Calculated properties

At the DFT (PBEsol) level, Cs3BrI2 (C2/m) (at 3 GPa) shows a CBM effective mass of 0.45 m0.
At the PBE+D3(BJ) level, ordered Ge0.5Si0.5C (P-6m2) (+1% uniaxial strain along [0001]) shows a volume per atom of 14.6 Å3/atom.
According to SevenNet-l3i5+D3(BJ) (machine-learned potential), ordered In0.5Ga0.5P0.5As0.5 (Pmm2) (remark: without LO-TO splitting) has a maximum zone-center phonon frequency (no LO-TO splitting) of 334 cm-1.
According to DFT-LDA, MnLiCs2C6N6 (Fm-3m) (-3% uniaxial strain along [110]) has a max. atomic spin moment m_s of 1.754 μB.
According to PET-OMat-S+D3(BJ) (machine-learned potential), ordered InSe0.5S0.5 (R3m) (-1.5% uniaxial strain along [0001]) has a volume per atom of 27.5 Å3/atom.
According to TPSS, B2 AgMg (+3% biaxial strain in the (001) plane) has a volume per atom of 18.7 Å3/atom. Measurements on unstrained AgMg (Pm-3m) find a volume of 18.16 Å³/atom (diffraction).
At the GFN1-xTB (tight binding) level, Ga3Al2As4Sb (R3m) shows a wavenumber of the lowest-lying optical phonon at the Brillouin zone centre (negative if imaginary) of 16.98 cm-1.
According to r2SCAN meta-GGA, gamma-GaSe (+1% biaxial strain in the (0001) plane) has a CBM effective mass of 0.14 m0. Experiment gives unstrained GaSe (phase not stated) an electron mass of 0.5 m_e (in the basal plane, indirect-gap conduction band minimum).
According to SevenNet-0 (machine-learned potential), cubic SnSrO3 has a volume per atom of 13.9 Å3/atom. Experimentally, SnSrO3 (Pnma) has a volume of 13.13 Å³/atom (diffraction).
According to GFN1-xTB (tight binding), CuAgCl2 (R-3m) has a volume per atom of 18.9 Å3/atom.
According to Stillinger-Weber (force field), ordered ZnSe0.4Te0.6 (R3m) (+2% biaxial strain in the (10-10) plane, other dimensions held) has a strain-induced change in total energy of 9.575 meV per atom and an average in-plane stress (tensile positive) of 2.825 GPa.
At the rev-vdW-DF2 level, MoSeTe (Pm) (-0.8% biaxial strain in the (001) plane) shows a first-shell Se bond distance (max.) of 2.560 angstrom and a strain component in the direction normal to (001) of 0.403 %.
According to DFT (PBEsol), ordered HfS1.75Te0.25 (R3m) has a ΔE_f of -1.49 eV atom⁻¹.
At the SevenNet-0 (machine-learned potential) level, Ti2GaCuO6 (R3) (+1.6% uniaxial strain along [1-100]) shows a strain-induced change in total energy of 1.460 meV per atom and a longitudinal stress in uniaxial tension (+) or compression (−) of 2.750 GPa.
At the DFT (PBEsol) level, ZnBe2Cl6 (C222) (remark: doubtful) shows a harmonic average of the effective mass of holes over crystal directions of 2.811 m0.
At the DFT (PBEsol) level, an ultrathin sheet of ZrS2 shows an EA of 5.94 eV.
According to DFT (PBEsol), an ultrathin sheet of Nb4SiSe4 (on the lattice of Nb4SiTe4) (remark: doubtful) has an electron work function of 5.28 eV.
According to SevenNet-0 (machine-learned potential), a sheet of Mn4Se3Te (+0.75% uniaxial strain along a shortest lattice vector) has a strain-induced change in total energy of 0.208 meV per atom and a uniaxial membrane stress (negative in compression) of 0.277 N/m.
At the DFT (PBEsol) level, Cu5Ca (P6/mmm) (+1% biaxial strain in the (11-20) plane, other dimensions held) shows a density of states within about 0.2 eV of the Fermi energy of 0.431 states/eV per atom and a strain-induced change in total energy of 0.980 meV per atom.
According to DFT (PBEsol), an ultrathin sheet of YCl (+2.4% biaxial strain in its plane) has a density of states within about 0.2 eV of the Fermi energy of 1.787 states/eV per atom, a strain-induced change in total energy of 8.641 meV per atom and an average in-plane stress σ_2D (+ tensile, − compressive) of 1.537 N/m.
According to r2SCAN meta-GGA, MoTiN2 (P6_3/mmc) has a density of states within about 0.2 eV of the Fermi energy of 0.596 states/eV per atom, a VRH shear modulus G of 213.9 GPa, a polycrystalline Young's modulus (Hill) of 526.0 GPa, an elastic modulus C11 of 553.4 GPa, an elastic modulus C12 of 192.2 GPa and an elastic modulus C13 of 166.9 GPa.
According to DFT (PBEsol), CdIn2Se4 (Fmm2) has an energy relative to the I-4 ordering of 1.057 meV per atom.
At the rev-vdW-DF2 level, ordered W0.75Mo0.25Se1.25Te0.75 (P3m1) (-0.5% biaxial strain in the (0001) plane) shows a unit-cell parameter a of 3.376 angstrom, a cell parameter along the c axis of 27.03 angstrom, a mass per unit volume of 8.869 g/cc, an average nearest-neighbor distance of 2.610 angstrom, a minimum distance from Te to its nearest neighbors of 2.720 angstrom and a first-shell Te bond distance (max.) of 2.728 angstrom.
According to DFT (PBEsol), ZnMg2O3 (P6_3/mmc) has a volume per atom of 11.1 Å3/atom.